Benchmark for CdSbS2Br (C2/m)

Volume: measured: 24.56 Å³/atom (293 K, diffraction) | calculated: r2SCAN 25.28 Å³/atom; r2SCAN+rVV10+SOC 24.53 Å³/atom; HSE06+D3 23.51 Å³/atom; PET-MAD-S 1.6 (machine-learned potential) 25.34 Å³/atom; vdW-DF 26.99 Å³/atom; MACE-MPA-0 (machine-learned potential) 26.41 Å³/atom; PET-OMat-S+D3(BJ) (machine-learned potential) 24.15 Å³/atom; PBEsol 23.88 Å³/atom; AM05 24.52 Å³/atom; MACE-MPA-0+D3(BJ) (machine-learned potential) 24.54 Å³/atom; LDA 23.1 Å³/atom; r2SCAN+rVV10 24.52 Å³/atom; r2SCAN+D4 24.7 Å³/atom; PBE 25.82 Å³/atom